When MgCd₂STe₂ (Imm2) (+3% biaxial strain parallel to (100), zero out-of-plane strain) is calculated with PBE (remark: doubtful), the mean electronic dielectric constant ε_∞ is 7.438 and the long-wavelength refractive index n_∞ averaged over polarisation directions is 2.727.
When an ultrathin sheet of ZrNBr (+1% equibiaxial in-plane strain) is calculated with HSE06@PBE, the calculated energy band gap is 3.03 eV.
We ran PET-OMat-S (machine-learned potential) on Y₃In₄N₇ (C2/m) and found that its shear modulus (VRH average) is 79.87 GPa, its Young's modulus (Voigt–Reuss–Hill average) is 203.8 GPa, its Hill-averaged Poisson ratio is 0.276, its longitudinal acoustic velocity (polycrystalline average) is 6.025 km/s, its shear sound speed (polycrystalline) is 3.354 km/s and its θ_D^el is 464.0 K.
When Sc2InGaSe6 (R3) (+3% biaxial strain in the (0001) plane) is calculated with GLLB-SC, the calculated direct gap E_g,dir is 1.440 eV.
We ran PBE on theta-Al2O3 (C2/m) and found that its calculated energy band gap is 4.68 eV. When it is measured, the band gap is 7.4 eV (θ).
When YAlO3 (R-3c) is calculated with PBEsol, the volume per atom is 10.1 Å³ per atom. In experiments on YAlO3 (P63/mmc), the volume is 12.34 Å³/atom (diffraction).
We ran RPBE on NbZrSi2O8 (I-4m2) and found that its electronic DOS in a window of about ±0.4 eV centered on the Fermi energy is 0.233 states/eV per atom.
We ran PBEsol on YAlSe3 (R-3c) and found that its volume per atom is 22.3 Å³ per atom.
We ran PW91 on TiSi (Cmmm) and found that its volume per atom is 14.7 Å³ per atom.
When Sr₂AsH (P4/mmm) (biaxially strained by -1% in the (001) plane) is calculated with LDA (remark: doubtful), the electronic DOS in a window of about ±0.2 eV centered on the Fermi energy is 0.028 states/eV per atom.
We ran PBEsol on rutile GeO₂ and found that its lattice parameter along the a axis is 4.435 angstrom, its cell length c is 2.893 angstrom, its density is 6.106 g cm⁻³, its mean distance to the closest neighbouring atom is 1.890 angstrom, its d_min(O–first shell) is 1.890 angstrom and its d_max from O to its first coordination shell is 1.920 angstrom. When GeO2 (P42/mnm) is measured, a = 4.395, c = 2.859 Å (rutile) and the density is 6.239 g/cm³ (tetragonal, 298 K).
When ordered Ge₀.₅Si₂.₅N₄ (Pm) (biaxially strained by +1.5% in the (001) plane) is calculated with PBE+D3(BJ), the directionally averaged hole effective mass (harmonic mean) is 1.020 mₑ.
We ran r²SCAN on B₂NAs (P6̄m2) (at the lattice parameters of B₂NP) and found that its electronic DOS in a window of about ±0.2 eV centered on the Fermi energy is 0.002 states/eV per atom.
We ran r2SCAN+rVV10 on ScBi₂S₄I (P4/mmm) and found that its electronic DOS in a window of about ±0.2 eV centered on the Fermi energy is 0.106 states/eV per atom.
We ran r²SCAN on ordered MoS₁.₅Se₀.₅ (P3m1) (+0.5% uniaxial deformation along [11̄00]) and found that its calculated energy band gap is 0.79 eV. When MoS1.5Se0.5 (alloy, P63/mmc) is measured, the optical gap is 1.79 eV (1 layer, photoluminescence).
When Ni₂Cu₃ (C2/m) (biaxially strained by -1.2% in the (001) plane) is calculated with EAM (force field), the volume per atom is 11.5 Å³ per atom.
We ran r²SCAN on Na₂TaNbS₆ (R3) and found that its formation enthalpy is -1.11 eV atom⁻¹.
We ran AM05 on La4Se3S2O2 (Amm2) (at 0.5 GPa) and found that its calculated energy band gap is 1.11 eV.
When LuVMn₆O₁₂ (C2/m) is calculated with PBE+U, the maximum local spin moment is 3.990 Bohr magnetons.
When wurtzite MgTe (P63mc) (at 3 GPa) is calculated with GW (G₀W₀@LDA), the calculated energy band gap is 3.80 eV. Experimentally, MgTe (β, wurtzite, P63mc) at ambient pressure has a band gap of 3.49 eV (direct).
We ran PBE on YTaO4 (Cmmm) (on the lattice of ScTaO4) and found that its lowest zone-center optical phonon frequency (negative if imaginary) is -116.6 cm-1, its mean electronic dielectric constant ε_∞ is 4.850 and its long-wavelength refractive index n_∞ averaged over polarisation directions is 2.202.
When ZnO (F4̄3m) is calculated with PBEsol (remark: doubtful), the mean electronic dielectric constant ε_∞ is 6.654 and the long-wavelength refractive index n_∞ averaged over polarisation directions is 2.580. In experiments on ZnO (wurtzite, P63mc), the electronic permittivity is 3.75. In experiments on ZnO (zincite, P63mc), the refractive index is 2.013 (at 589 nm).
We ran RPBE on InAlPSb (Pmm2) (-2% biaxial strain in the (001) plane) and found that its calculated energy band gap is 0.22 eV.
When ordered Sn₀.₂₅Si₀.₂₅Ge₀.₅ (P3m1) is calculated with optB88-vdW (remark: doubtful: it includes the strain energy of another functional's geometry), the formation enthalpy is 0.09 eV atom⁻¹.